{"formula": "orthorhombic AuCuSn2", "sg": "Imm2, #44", "xc": "MACE-MPA-0 (machine-learned potential)", "volume [Å³/atom]": 22}
{"formula": "AlGa3N4", "sg": "Cm", "xc": "PBE", "volume [Å³/atom]": 11}
{"formula": "HfTiO4", "sg": "C2/m", "xc": "PBEsol", "volume [Å³/atom]": 13}
{"formula": "trigonal AlAs3GaIn", "sg": "P3m1, #156", "xc": "MACE-MPA-0+D3(BJ) (machine-learned potential)", "volume [Å³/atom]": 25}
{"formula": "rhombohedral CdHfO3", "sg": "R3c, #161", "xc": "PBEsol", "volume [Å³/atom]": 13}
{"formula": "trigonal CNbTa", "sg": "P3m1, #156", "xc": "r²SCAN", "volume [Å³/atom]": 14}
{"formula": "monoclinic CrSi4W", "sg": "C2/m, #12", "xc": "MACE-MPA-0 (machine-learned potential)", "volume [Å³/atom]": 13}
{"formula": "tetragonal AsGa3N2", "sg": "I-4m2, #119", "xc": "PET-OMat-S (machine-learned potential)", "volume [Å³/atom]": 15}
{"formula": "tetragonal Pb5S2Se2Te", "sg": "I4mm, #107", "xc": "PET-OMAD-S (machine-learned potential)", "volume [Å³/atom]": 29}
{"formula": "monoclinic AsIn6P3Sb2", "sg": "Cm, #8", "xc": "PBEsol", "volume [Å³/atom]": 29}
{"formula": "AuIn4", "sg": "Ccce", "xc": "PBEsol", "volume [Å³/atom]": 24}
{"formula": "zinc-blende GaP", "sg": "F-43m", "measured": "volume = 20.24 Å³/atom (diffraction)", "xc": "WC", "volume [Å³/atom]": 21}
{"formula": "rhombohedral GeMgO3", "sg": "R32, #155", "measured": "GeMgO3 (C2/c): volume = 10.88 Å³/atom (293 K, diffraction)", "xc": "rigid-ion Morse (force field)", "volume [Å³/atom]": 10}
{"formula": "MnP-type GePd", "measured": "volume = 15.75 Å³/atom (diffraction)", "xc": "PBE", "volume [Å³/atom]": 17}
{"formula": "In2CrO6", "sg": "P-31m", "xc": "PBEsol", "volume [Å³/atom]": 11}
{"formula": "monoclinic Al3As8Ga5", "sg": "Cm, #8", "xc": "r²SCAN", "volume [Å³/atom]": 23}
{"formula": "monoclinic GeSi3Ti2", "sg": "C2, #5", "xc": "SevenNet-0 (machine-learned potential)", "volume [Å³/atom]": 15}
{"formula": "cubic AgAl3", "sg": "Pm-3m, #221", "xc": "PBE", "volume [Å³/atom]": 17}
{"formula": "trigonal Co7Rh3Ru2", "sg": "P321, #150", "xc": "SevenNet-0 (machine-learned potential)", "volume [Å³/atom]": 12}
{"formula": "hexagonal C6Hf5Sn", "sg": "P-62m, #189", "xc": "PBE", "volume [Å³/atom]": 15}
{"formula": "LiZn3", "sg": "P63/mmc", "xc": "LDA", "volume [Å³/atom]": 13}
{"formula": "WMoS4", "sg": "Cm", "xc": "PBE+D3(BJ)", "volume [Å³/atom]": 17}
{"formula": "MoFePtNi", "sg": "P4mm", "xc": "PET-OMat-S (machine-learned potential)", "volume [Å³/atom]": 14}
{"formula": "GaTaO4", "sg": "I-4m2", "xc": "MACE-MPA-0 (machine-learned potential)", "volume [Å³/atom]": 13}
{"formula": "cubic Mg3Se4Zn", "sg": "P-43m, #215", "xc": "PET-OMAD-S (machine-learned potential)", "volume [Å³/atom]": 25}
{"formula": "hexagonal MoN", "sg": "P6_3/mmc, #194", "measured": "MoN (P63mc): volume = 10.01 Å³/atom (diffraction)", "xc": "r2SCAN+D3(BJ)-ATM", "volume [Å³/atom]": 10}
{"formula": "BaSrZrPbO6", "sg": "F-43m", "xc": "PBEsol", "volume [Å³/atom]": 15}
{"formula": "MgZn5O6", "sg": "P31m", "xc": "PBEsol", "volume [Å³/atom]": 12}
{"formula": "eta-Hf3N2", "xc": "r²SCAN", "volume [Å³/atom]": 14}
{"formula": "monoclinic N2TiZr", "sg": "C2/m, #12", "xc": "PBEsol", "volume [Å³/atom]": 11}
{"formula": "triclinic GaN4Sc2Y", "sg": "P1, #1", "xc": "PET-MAD-S 1.6 (machine-learned potential)", "volume [Å³/atom]": 12}
{"formula": "orthorhombic GeO12Si4Sn", "sg": "C222, #21", "xc": "MACE-MPA-0 (machine-learned potential)", "volume [Å³/atom]": 16}